According to DD-RSH-CAM, as a correction to r2SCAN, the (001) face of triclinic BaPbAl4O2(BO3)4 (space group P-1, triclinic) has an E_vac − E_VBM (DD-RSH-CAM) of 7.40 eV and an E_vac − E_CBM (DD-RSH-CAM) of -0.02 eV.
According to r²SCAN, hexagonal RbZr2Ir3Pd2Al2As2 (space group P63/mmc, hexagonal) has a magnetization M of 0.00 μB/atom.
According to r²SCAN, Cu2HfS3 (space group P31c) has a magnetization M of 0.00 μB/atom.
According to G0W0 with spin-orbit coupling, trigonal Li2(NH3)Te (space group P3m1, trigonal) has a calculated bandgap of 4.28 eV.
At the r²SCAN level, hexagonal Hf2GaC (space group P63/mmc, hexagonal) shows a ΔEf of -0.85 eV atom⁻¹.
According to HSEsol, rhombohedral Mg2Pt2SnO6(OH)4 (space group R-3, rhombohedral) has a calculated bandgap of 3.96 eV.
At the r²SCAN level, the (121) face of orthorhombic Zr2NbGe2 (space group Immm, orthorhombic) shows a surface formation energy of 1.63 J m-2.
According to r²SCAN, the (010) surface of ZrCoH3 (space group Cmcm) has a surface formation energy of 0.94 J m-2.
At the r2SCAN+rVV10 level, γ-In2Se3 (space group P61) shows a volume per atom of 29.0 Å³ per atom. Experimentally, it has a volume of 28.22 Å³/atom (diffraction).
According to r²SCAN, orthorhombic Cs3TaO4 (space group Pnma, orthorhombic) has a magnetization M of 0.00 μB/atom.
According to r²SCAN, CaLaNi4 (space group F-43m) has a magnetization M of 0.00 μB/atom.
According to r²SCAN, hexagonal Li2Hf3N4 (space group P63mc, hexagonal) has a magnetization M of 0.00 μB/atom.
According to r²SCAN, tetragonal La2Fe14B (space group P42/mnm, tetragonal) has a density ρ of 7.43 g/cm3, a decomposition energy ΔEd (compound minus competing phases) of 39 meV/atom, an E_coh per atom of 4.67 eV atom⁻¹ and a DOS at EF of 0.45 per eV per atom. Experiment gives it a density of 7.4 g/cm³.
According to r2SCAN+rVV10, AgInSnSe2S2 (space group Imma) has a modulus of elasticity in shear of 21 GPa and a Young's modulus of 58 GPa.
According to r2SCAN+rVV10, wurtzite cadmium monosulfide has a ΔEf of -0.79 eV atom⁻¹. Experimentally, CdS (P63mc) has a formation enthalpy of -161.9 kJ/mol, or -0.839 eV/atom (hexagonal).
At the band alignment (HSE06, as a correction to r2SCAN) level, the (110) face of monoclinic CaAlTaO5 (space group P21/c, monoclinic) (against: SiC) (remark: about 0.8 eV less on a face of like energy) shows a CBO with respect to cubic SiC (HSE06) of 2.19 eV.
According to HSE06+D3, orthorhombic lead orthostannate (Pb2SnO4) (space group Pbam, orthorhombic) has a ΔEf of -1.39 eV atom⁻¹.
At the r2SCAN+U level, the (311) surface of Cu2O (space group C2/m) shows a surface formation energy of 0.66 J m-2.
According to r²SCAN, the (221) face of orthorhombic Li3AlAs2 (space group Cmce, orthorhombic) has a surface formation energy of 0.52 J m-2.
According to r²SCAN, Ag2MgGeO4 (space group C2/m) has a magnetization M of 0.00 μB/atom.
At the r2SCAN+rVV10 level, Ca2MgCdS4 (space group P4/mmm) shows a modulus of elasticity in shear of 44 GPa and a Young's modulus of 110 GPa.
At the r2SCAN+rVV10 level, the (010) surface of AlGeAsO6 (space group Pmn21) shows an electron affinity Eea calculated with a semilocal XC functional of 6.17 eV and a semilocal ionization energy of 8.27 eV.
According to r²SCAN, cubic CoNiAlSi (space group F-43m, cubic) has a K0 of 202 GPa.
At the r2SCAN-L level, Ru4GaAl4Ge (space group Pmma) shows a calculated bandgap of 0.00 eV.
At the r²SCAN level, GdTiTaO6 (space group P21/c) shows a K0 of 164 GPa.
At the r²SCAN level, the (101) face of orthorhombic RbCuZrS3 (space group Pnma, orthorhombic) shows a surface formation energy of 0.42 J m-2.
According to r²SCAN, tetragonal Pt4Cu5 (space group I4/mmm, tetragonal) has a magnetization M of 0.00 μB/atom.
According to r²SCAN, RuPt4 (space group P4/nmm) has a density ρ of 19.61 g/cm3, a decomposition energy ΔEd (compound minus competing phases) of 2 meV/atom, an E_coh per atom of 5.82 eV atom⁻¹ and a DOS at EF of 1.38 per eV per atom.
According to G0W0@r2SCAN, MgZnO2 (space group P4/mmm) has a calculated smallest vertical QP gap minus fundamental QP gap (G₀W₀ without e–h interaction) of 1.30 eV.
At the r²SCAN level, orthorhombic Fe2CoGe (space group Cmcm, orthorhombic) shows a ΔEf of -0.04 eV atom⁻¹.
According to r²SCAN, the (100) face of cubic Th2Pd6B (space group Fm-3m, cubic) has a surface formation energy of 1.15 J m-2.
According to r²SCAN, the (20-21) face of hexagonal NiZn2 (space group P-62m, hexagonal) (nonmagnetic calculation) has a surface formation energy of 1.47 J m-2.